Computed values

Q: What does r2SCAN+rVV10 give for Ge2TeSe6 in C2/m (+1.6% biaxial strain in the (010) plane)?
A: The lattice constant a is 16.48 Å, the lattice parameter b is 3.680 Å, the lattice constant c is 7.739 Å, the density is 5.455 g cm⁻³, the mean NN distance is 2.601 Å and the d_min(Te–first shell) is 2.779 Å.

Task: estimate the HSE06+D3 result for cinnabar (HgS) in P3221 (-0.75% biaxial strain in the (11-20) plane) (remark: doubtful: two programs disagree under rev-vdW-DF2).
Answer: lattice constant a 4.259 Å and d_max from Hg to its first coordination shell 2.368 Å
In the lab, unstrained HgS (cinnabar, P3121) shows a = 4.146, c = 9.497 Å.

Task: estimate the DFT-r2SCAN result for CoCu11 in C2/m (+4.5% biaxial strain in the (010) plane).
Answer: lattice constant a 8.774 Å, lattice parameter b 7.384 Å, lattice constant c 4.574 Å, density 8.634 g cm⁻³, mean NN distance 2.460 Å and d_min(Co–first shell) 2.463 Å

Q: What does DFT-r2SCAN give for Mg2AlO4 in I4/mmm?
A: The lattice constant a is 3.630 Å, the lattice constant c is 10.43 Å, the density is 3.373 g cm⁻³ and the mean NN distance is 1.856 Å.

Task: estimate the DFT-r2SCAN result for Ge3Sn8C in P3m1.
Answer: lattice constant a 4.322 Å, lattice constant c 21.39 Å, density 5.660 g cm⁻³, mean NN distance 2.557 Å, d_min(Sn–first shell) 2.558 Å and d_max from Sn to its first coordination shell 2.835 Å

Task: estimate the DFT-PBEsol result for LiTaO2 in P63/mmc.
Answer: lattice constant a 2.887 Å, lattice constant c 10.45 Å, density 9.681 g cm⁻³ and mean NN distance 2.110 Å

Q: What does DFT-r2SCAN give for Zr2NiSi3 in Fmmm?
A: The lattice constant a is 7.398 Å, the lattice parameter b is 7.700 Å, the lattice constant c is 13.34 Å, the density is 5.691 g cm⁻³ and the mean NN distance is 2.389 Å.

Task: estimate the DFT-HSE06 result for BaAlBO3F2 in P63/m (at 12 GPa).
Answer: lattice constant a 4.758 Å, lattice constant c 8.827 Å, density 5.012 g cm⁻³, mean NN distance 1.700 Å, d_min(Ba–first shell) 2.760 Å and d_max from Ba to its first coordination shell 2.774 Å
Measurements on BaAlBO3F2 (P63/m) at ambient pressure find a = 4.882, c = 9.398 Å (diffraction).

Q: What does DFT-r2SCAN give for WPd2Pt in I4/mmm (+3% biaxial strain in the (001) plane)?
A: The lattice constant a is 3.954 Å, the lattice constant c is 7.865 Å, the density is 15.98 g cm⁻³, the mean NN distance is 2.788 Å, the d_min(Pt–first shell) is 2.788 Å and the d_max from Pt to its first coordination shell is 2.796 Å.

Q: What does DFT-r2SCAN give for Cs2PoBr6 in Fm-3m?
A: The lattice constant a is 11.16 Å, the density is 4.563 g cm⁻³ and the mean NN distance is 3.035 Å.
Experiment gives it a = 10.99 Å and a density of 4.75 g/cm³ (face-centered cubic).

Task: estimate the DFT-PBEsol result for AlNbO4 in P21212 (+0.5% biaxial strain in the (100) plane).
Answer: lattice constant a 4.468 Å, lattice parameter b 4.961 Å, lattice constant c 5.515 Å, density 4.995 g cm⁻³, mean NN distance 1.920 Å and d_min(Al–first shell) 1.877 Å

Task: estimate the DFT-r2SCAN result for TiCoSi in Pnma (at 2 GPa).
Answer: lattice constant a 6.076 Å, lattice parameter b 3.680 Å, lattice constant c 6.802 Å, density 5.891 g cm⁻³, mean NN distance 2.372 Å and d_min(Si–first shell) 2.261 Å
In experiments on TiCoSi (Pnma), a = 6.1 Å (powder, Guinier X-ray diffraction, on the paper's own axes).

Q: What does r2SCAN+D3(BJ) give for TiSn2S2Te2Se2 in C2/m (-2% biaxial strain in the (100) plane)?
A: The lattice constant a is 14.45 Å, the lattice parameter b is 3.627 Å, the lattice constant c is 9.292 Å, the density is 5.395 g cm⁻³, the mean NN distance is 2.605 Å and the d_min(Se–first shell) is 2.578 Å.

Q: What does DFT-HSE06 give for ordered Cd0.8Hg0.2S0.4Te0.6 in Cm?
A: The lattice constant a is 23.17 Å, the lattice parameter b is 4.455 Å, the lattice constant c is 6.264 Å, the density is 5.853 g cm⁻³, the mean NN distance is 2.640 Å and the conventional unit-cell parameter β is 105.7 degrees.

Q: What does DFT-HSE06 give for ordered Rb0.5Li1.5S in C2/m (+1.5% biaxial strain in the (100) plane)?
A: The lattice constant a is 15.93 Å, the lattice parameter b is 4.208 Å, the lattice constant c is 8.382 Å, the density is 2.238 g cm⁻³, the mean NN distance is 2.519 Å and the d_min(Li–first shell) is 2.292 Å.

Q: What does HSE06+D3 give for C20H16Br2 in P-1 (at 1.5 GPa)?
A: The lattice constant a is 4.166 Å, the lattice parameter b is 7.299 Å, the lattice constant c is 12.27 Å, the density is 1.899 g cm⁻³, the mean NN distance is 1.178 Å and the d_min(H–first shell) is 1.080 Å.

Task: estimate the DFT-r2SCAN result for Hf2NbC2N in Imm2.
Answer: lattice constant a 3.229 Å, lattice parameter b 4.524 Å, lattice constant c 9.703 Å, density 11.43 g cm⁻³ and mean NN distance 2.253 Å

Task: estimate the DFT-r2SCAN result for NiFe2Se4 in C2/m (-2.25% biaxial strain in the (001) plane).
Answer: lattice constant a 12.66 Å, lattice parameter b 3.426 Å and strain perpendicular to the (001) plane 1.016 %
In the lab, NiFe2Se4 (C2/m) shows b = 3.54 Å (X-ray diffraction, on the paper's own axes).

Q: What does DFT-r2SCAN give for Cu5Al4 in I4/mmm?
A: The lattice constant a is 7.864 Å, the lattice constant c is 3.747 Å, the density is 6.101 g cm⁻³, the mean NN distance is 2.540 Å, the d_min(Cu–first shell) is 2.508 Å and the d_max from Cu to its first coordination shell is 2.641 Å.

Q: What does DFT-r2SCAN give for V2MoGe2 in P4/mbm (+2% biaxial strain in the (110) plane)?
A: The lattice constant a is 6.606 Å, the lattice constant c is 3.373 Å, the density is 7.745 g cm⁻³, the mean NN distance is 2.521 Å, the d_min(Mo–first shell) is 2.540 Å and the d_max from Mo to its first coordination shell is 2.594 Å.

Q: What does DFT-HSE06 give for PbCd2STe2 in Imm2 (+0.5% biaxial strain in the (001) plane)?
A: The lattice constant a is 4.511 Å, the lattice parameter b is 4.787 Å, the lattice constant c is 19.69 Å, the density is 5.619 g cm⁻³, the mean NN distance is 2.764 Å and the d_min(Te–first shell) is 2.821 Å.

Q: What does DFT-HSE06 give for ordered PbS0.5Te0.5 in R-3m (R3m order with 50% unlike pairs)?
A: The lattice constant a is 4.407 Å, the lattice constant c is 43.19 Å, the density is 7.873 g cm⁻³ and the mean NN distance is 3.068 Å.

Q: What does DFT-HSE06 give for Fr2AsOF5 in I4mm (-2.4% uniaxial strain along [110])?
A: The lattice constant a is 6.403 Å, the lattice constant c is 9.876 Å, the density is 5.186 g cm⁻³, the mean NN distance is 2.096 Å, the d_min(O–first shell) is 1.656 Å and the d_max from O to its first coordination shell is 1.656 Å.

Q: What does DFT-HSE06 give for monoclinic In2Ge2O7?
A: The lattice constant a is 6.684 Å, the lattice parameter b is 8.845 Å, the lattice constant c is 4.951 Å, the density is 5.661 g cm⁻³, the mean NN distance is 1.811 Å and the conventional unit-cell parameter β is 102.6 degrees.
Experimentally, it has a = 6.647, b = 8.773, c = 4.918 Å (300 K, X-ray diffraction, on the paper's own axes).

Task: estimate the DFT-PBEsol result for HgInAs in C2/m.
Answer: lattice constant a 5.848 Å, lattice parameter b 5.721 Å, lattice constant c 8.866 Å, density 9.225 g cm⁻³, mean NN distance 2.786 Å and conventional unit-cell parameter β 108.7 degrees

Q: What does DFT-PBEsol give for wurtzite-derived BeSiN2 (-2.4% uniaxial strain along [010])?
A: The lattice constant a is 5.003 Å, the lattice parameter b is 5.606 Å, the lattice constant c is 4.689 Å, the density is 3.288 g cm⁻³, the mean NN distance is 1.736 Å and the d_min(N–first shell) is 1.734 Å.
When BeSiN2 (Pna21) is measured, a = 4.977, b = 5.747, c = 4.674 Å (diffraction, on the paper's own axes). When unstrained BeSiN2 (Pna21) is measured, the density is 3.24 g/cm³ (298 K, X-ray).

Task: estimate the DFT-PBEsol result for Mn3B4 in Immm (-0.8% biaxial strain in the (100) plane).
Answer: lattice constant a 2.952 Å, lattice parameter b 2.915 Å, lattice constant c 12.53 Å, density 6.407 g cm⁻³, mean NN distance 1.900 Å and d_min(B–first shell) 1.695 Å
As measured, Mn3B4 (Immm) has a = 2.96, b = 3.032, c = 12.86 Å (diffraction, on the paper's own axes). As measured, unstrained Mn3B4 (orthorhombic, Immm) has a density of 5.98 g/cm³ (theoretical density from lattice).

Task: estimate the r2SCAN+D3(BJ) result for TiMoReS6 in Cm.
Answer: lattice constant a 15.26 Å, lattice parameter b 3.190 Å, lattice constant c 7.078 Å, density 5.389 g cm⁻³, mean NN distance 2.386 Å and conventional unit-cell parameter β 110.8 degrees

Q: What does DFT-r2SCAN give for MoF3 in Pm-3m?
A: The lattice constant a is 4.108 Å, the density is 3.665 g cm⁻³ and the mean NN distance is 2.054 Å.
When it is measured, a = 3.898 Å (diffraction). When MoF3 (VF3 type, rhombohedral, R-3c) is measured, the density is 4.64 g/cm³ (powder, directly observed density, not X-ray).

Task: estimate the DFT-r2SCAN result for Cs2CrClBr5 in I4mm (-1.2% biaxial strain in the (001) plane).
Answer: lattice constant a 7.139 Å, lattice constant c 11.61 Å, density 4.224 g cm⁻³, mean NN distance 2.707 Å, d_min(Cr–first shell) 2.340 Å and d_max from Cr to its first coordination shell 2.524 Å

Task: estimate the DFT-r2SCAN result for Ba3Cu4Sb4 in C2/m.
Answer: lattice constant a 26.89 Å, lattice parameter b 4.610 Å, lattice constant c 4.835 Å, density 6.493 g cm⁻³, mean NN distance 2.834 Å and conventional unit-cell parameter β 100.3 degrees

Task: estimate the DFT-HSE06 result for CsBrF6 in R-3m (-3% uniaxial strain along [0001]).
Answer: lattice constant a 5.915 Å, lattice constant c 15.56 Å, density 3.452 g cm⁻³, mean NN distance 2.046 Å, d_min(Cs–first shell) 3.330 Å and d_max from Cs to its first coordination shell 3.330 Å